{"compound": "SrTeO4", "space_group": "Pbcn, #60", "system": "self-trapped hole polaron", "method": "r2SCAN", "trapping energy E_trap [eV]": 1.05, "trap level above the valence band edge [eV]": 2.58, "lattice deformation energy [eV]": 1.53}
{"compound": "rock-salt HgSe", "space_group": "Fm-3m, #225", "method": "r2SCAN", "enthalpy of formation [eV per atom]": -0.12, "experiment": "HgSe (F-43m): formation enthalpy -10.35 kcal/mol (298 K)"}
{"compound": "Ba2Ca(BO3)2", "space_group": "C2/m", "system": "N on O's site, site 8j at 0.02 0.28 0.27, in the growth that favours it most", "method": "r2SCAN with HSE06 band edges", "formation energy at the VBM for charge state +1 [eV]": 0.93, "formation energy at the VBM for charge state 0 [eV]": 1.85, "formation energy at the VBM for charge state -1 [eV]": 4.70}
{"compound": "Sn2Ag3Ge3P6", "space_group": "I-43m, #217", "system": "V_Ag center", "method": "r2SCAN with HSE06 band edges", "(0/-1) CTL above the VBM [eV]": 0.02, "(0/-1) CTL below the CBM [eV]": 0.48}
{"compound": "TiSi2-type Al2Ru", "system": "C_Al center, under the most favorable growth conditions for the defect", "method": "r2SCAN with HSE06 band edges", "remark": "further charges may be stable", "formation energy with the Fermi level at midgap [eV]": 3.62}
{"compound": "RuBaO4F (021) surface", "space_group": "P-1, #2", "system": "O-terminated, with O, O, O and BaRuF beneath, from the bulk band edges", "method": "r2SCAN", "VBM depth below vacuum [eV]": 5.71}
{"compound": "VTi2Sr3O9 (100) surface", "space_group": "C2/m, #12", "system": "terminated by half a plane of O, with SrTi beneath, from the bulk band edges", "method": "r2SCAN+U", "VBM depth below vacuum [eV]": 5.46}
{"compound": "Ta3B2", "space_group": "P4/mbm", "system": "Ta migration by the vacancy mechanism, path: the easiest", "method": "r2SCAN on a learned potential's paths", "migration barrier [eV]": 3.96}
{"compound": "Sn2Ba3O7", "space_group": "I4/mmm, #139", "system": "K_Ba center, site multiplicity 4, Wyckoff letter e, coordinates 0 0 0.19", "method": "r2SCAN with HSE06 band edges", "remark": "further charges may be stable", "emission linewidth at 300 K for electron capture by the 0 charge state [eV]": 0.55}
{"compound": "vacancy-ordered double perovskite SnCs2I6 (331) surface", "system": "CsI3-terminated, with Sn beneath", "method": "r2SCAN+rVV10", "energy of occupied surface states above the valence band maximum [eV]": 0.26, "scalar surface stress ½ Tr f (positive if tensile) [N/m]": 0.2}
{"compound": "CdSe", "space_group": "P63mc", "system": "Se on Cd's site, site 2a at 0 0 0", "method": "r2SCAN+rVV10 with HSE06 band edges", "remark": "further charges may be stable", "ZPL of the conduction-band-to-defect transition (initial charge state +1) [eV]": 1.06, "lattice relaxation energy for electron capture by the +1 charge state [eV]": 0.54, "mean energy of the phonons coupled to electron capture by a center of charge +1 [meV]": 19, "lower bound to the Huang-Rhys S factor for electron capture at a centre in charge state +1": 29.3, "classical energy barrier to non-radiative electron capture by the defect in charge state +1 [eV]": 0.12, "Eem (radiative e⁻ capture, initial charge +1) [eV]": 0.51}
{"compound": "NaSn2(PO4)3", "space_group": "R-3c", "system": "Al on Sn's site", "method": "r2SCAN with HSE06 band edges", "remark": "further charges may be stable", "emission linewidth at 300 K for electron capture by the 0 charge state [eV]": 0.88}
{"compound": "K3BP2 (11-1) surface", "space_group": "C2/c, #15", "system": "K-terminated, with P beneath", "method": "r2SCAN+rVV10", "Δz of surface K (positive away from the slab center) [Å]": -0.30}
{"compound": "Zn4RhSc (111) surface", "space_group": "F-43m, #216", "system": "Sc-terminated, with Zn beneath, from the bulk band edges", "method": "r2SCAN", "VBM depth below vacuum [eV]": 3.36}
{"compound": "InAgTeSe", "space_group": "I2_12_12_1, #24", "method": "r2SCAN+rVV10", "first-neighbor distance r(In–Se) [Å]": 2.62, "first-neighbor distance r(Ag–Se) [Å]": 2.66, "first-neighbor distance r(Ag–Te) [Å]": 2.77}
{"compound": "skutterudite Co2Ge3Te3", "system": "O_Te center, crystallographic site 18f, atomic coordinates (0.05, 0.6, 0.6)", "method": "r2SCAN with HSE06 band edges", "remark": "further charges may be stable", "(0/-1) CTL above the VBM [eV]": 0.89, "(0/-1) CTL below the CBM [eV]": 0.20}
{"compound": "InAl3N4", "space_group": "Cm", "system": "Si on Al's site, site 2a at 0.5 0 0.5, in equilibrium with the phases into which the crystal would decompose", "method": "r2SCAN with HSE06 band edges", "formation energy with the Fermi level at midgap [eV]": -0.12}
{"compound": "Bi2SO10Te2", "space_group": "C2/c, #15", "system": "H_i center, under the most favorable growth conditions for the defect", "method": "r2SCAN with HSE06 band edges", "formation energy with the Fermi level at midgap [eV]": 0.39}
{"compound": "Au4Yb (121) surface", "space_group": "I4/m, #87", "system": "Au4Yb-terminated, with Au4Yb beneath", "method": "r2SCAN", "scalar surface stress ½ Tr f (positive if tensile) [N/m]": 1.9}
{"compound": "MgBi2Se4", "space_group": "R-3m, #166", "system": "Pb_Bi center", "method": "r2SCAN+rVV10 with HSE06 band edges", "(0/-1) CTL above the VBM [eV]": 0.01, "(0/-1) CTL below the CBM [eV]": 1.19}
{"compound": "MoNaRb2F6 (110) surface", "space_group": "Fm-3m, #225", "system": "terminated by 2 F, with Rb2NaMoF2 beneath, from the bulk band edges", "method": "HSE06", "VBM depth below vacuum [eV]": 5.59}
{"compound": "Cu3Ag3P2S8 (010) surface", "space_group": "P1, #1", "system": "S-terminated, with Cu2S beneath, from the bulk band edges", "method": "HSE06", "VBM depth below vacuum [eV]": 6.05}
{"compound": "IrCa3SrO6 (11-1) surface", "space_group": "C2, #5", "system": "Sr-terminated, with CaO2 beneath, from the bulk band edges", "method": "HSE06", "VBM depth below vacuum [eV]": 3.49}
{"compound": "TaTi5C6 (010) surface", "space_group": "C2/m, #12", "system": "Ti2C2-terminated, with TiTaC2 beneath", "method": "r2SCAN", "scalar surface stress ½ Tr f (positive if tensile) [N/m]": 0.7}
{"compound": "AlAgTeSe (011) surface", "space_group": "I2_12_12_1, #24", "system": "Se-terminated, with Al beneath, from the bulk band edges", "method": "HSE06", "VBM depth below vacuum [eV]": 6.15}
{"compound": "Sc2CaO4", "space_group": "Pnma, #62", "method": "r2SCAN", "V/N [Å^3/atom]": 11.7, "experiment": "volume 12.20 Å³/atom (diffraction)"}
{"compound": "Nb6RhPd", "space_group": "Pm-3", "system": "(110) surface, ending in half a plane of Nb over 2 Nb and RhPd", "method": "r2SCAN", "scalar surface stress ½ Tr f (positive if tensile) [N/m]": 1.9}
{"compound": "SrCa5O6", "space_group": "C2/m", "system": "Sr vacancy, in the growth that favours it most", "method": "r2SCAN with HSE06 band edges", "formation energy with the Fermi level at midgap [eV]": 0.30}
{"compound": "monoclinic HfO2", "space_group": "P21/c", "system": "C on O's site next to N on O's site", "method": "r2SCAN", "remark": "C_O–N_O(+7) may not be converged; the host may rearrange around C_O(+6); C_O(+6) may not be converged; a level of C_O–N_O may be missing", "binding energy (positive = bound) for (C_O-N_O) (q = +7) from C_O (q = +6) + N_O (q = +1) [eV]": 0.35}
{"compound": "HfK2H6", "space_group": "P-62m, #189", "system": "Na_K center", "method": "HSE06", "(+2/0) CTL above the VBM [eV]": 1.23, "(+2/0) CTL below the CBM [eV]": 3.66}
{"compound": "3R-MoS2", "system": "Cl_S center, 3a (0, 0, 0.42)", "method": "r2SCAN+rVV10 with HSE06 band edges", "FWHM at 300 K of the luminescence from hole capture by a centre of charge 0 [eV]": 0.18}
{"compound": "ZnBaAsF (101) surface", "space_group": "P4/nmm, #129", "system": "As-terminated, with ZnF beneath", "method": "r2SCAN", "scalar surface stress ½ Tr f (positive if tensile) [N/m]": 0.7}